First-principles data

We ran G0W0@r²SCAN, plus r²SCAN's shift by spin-orbit coupling on cubic perovskite SnCsCl₃ (using the r2SCAN-rVV10 relaxed structure) and found that its calculated min. direct gap is 1.52 eV. In the lab, it shows a band gap of 2.83 eV (cubic perovskite, powder, 300 K, UV-visible diffuse reflectance).
We ran vdW-DF3-opt2 on YB6 (space group Pm-3m) and found that its V/N is 9.7 Å³/atom.
When Lu₅Ge₃ (space group P6₃/mcm) is calculated with rVV10, the V/N is 23.3 Å³/atom.
When calcite-type MnCO₃ is calculated with r²SCAN, the length of lattice vector a is 4.768 angstrom and the lattice parameter c is 15.593 angstrom. Experimentally, MnCO3 (R-3c) has a = 4.777, c = 15.664 Å (calcite type (rhodochrosite), 299 K, X-ray diffraction).
We ran r²SCAN+D4 on FeLa₄Sb₂S₁₀ (space group Pbcm) and found that its m_spin(Fe) is 3.18 μB.
When rock-salt LaSb (space group Fm-3m) is calculated with HSE06+D3, the V/N is 33.0 Å³/atom. As measured, it has a volume of 34.17 Å³/atom (diffraction).
We ran vdW-DF2 on BaMgF4 (space group Cmc21) and found that its V/N is 15.4 Å³/atom. In the lab, it shows a volume of 14.43 Å³/atom (10 K, diffraction).
When Mn3Ta2O8 (space group I41/a) is calculated with r²SCANh, the calculated min. direct gap is 3.40 eV.
When Ag7PbP3S12 (space group P21/c) is calculated with r²SCANh, the calculated min. direct gap is 2.74 eV.
We ran LAK on hexagonal Na3Sb (space group P63/mmc) and found that its ΔH_f is -0.51 eV per atom. When it is measured, the formation enthalpy is -219.5 kJ/mol (298 K).
We ran DD-r²SCANH with spin-orbit coupling on Pb2VO2(SeO3)2Cl (space group P21) (on the r2SCAN structure) and found that its calculated band-gap energy is 3.13 eV. In the lab, Pb2VO2(SeO3)2Cl (monoclinic) shows a band gap of 2.41 eV.
When vacancy-ordered double perovskite Cs₂TeI₆ is calculated with vdW-DF-cx, the ΔH_f is -0.86 eV per atom.
When PbB₄O₇ (space group Pmn2₁) is calculated with HSE06+D3, the calculated min. direct gap is 6.36 eV.
We ran GGA-PBE on fluorite-type SrCl2 (space group Fm-3m) and found that its length of lattice vector a is 7.036 angstrom. Measurements on it find a = 6.971 Å (diffraction).
We ran r²SCAN+rVV10 on CaB₆ (space group Pm-3m) and found that its calculated band-gap energy is 0.00 eV. Experiment gives it a band gap of 1.0 eV.
We ran optB86b-vdW on cubic TiBaO₃ (space group Pm-3m) and found that its shear modulus (isotropic average) is 115 GPa, its polycrystalline Young's modulus E is 282 GPa, its ν_iso is 0.230, its single-crystal elastic constant C11 is 308 GPa, its single-crystal elastic constant C12 is 108 GPa and its single-crystal elastic constant C13 is 108 GPa. Measurements on TiBaO3 (Pm-3m) find a Young's modulus of 120 GPa (cubic, ceramic, above Tc), a C11 of 214 GPa (cubic) and a C12 of 140 GPa (cubic). Measurements on TiBaO3 (tetragonal, P4mm) find a shear modulus of 67 GPa (polycrystal, 293 K, isotropic average from single-crystal data) and a Poisson's ratio of 0.332 (polycrystal, 293 K, isotropic average from single-crystal data).